formula	symmetry	system	experimental value	theory	result
Cs2MnWO6	P-6m2	-	-	r2SCAN+U	magnetic moment 0.00 μB/atom
scandium sesquioxide	C2/c	ISPIN = 1	Sc2O3 (D5_3, Ia-3): density 3.89 g/cm³; Sc2O3 (Ia-3): cohesive energy 7.03 eV per atom (with the zero-point motion left in, extrapolated to 0 K, from enthalpies of formation and atomisation)	PBE	density 3.58 g/cm³; cohesive energy 6.97 eV/atom
Ni9O10	P-1	-	-	r2SCAN+U	formation energy -1.12 eV/atom
LiBa2Si3	Fmmm	-	-	PBE	formation energy -0.44 eV/atom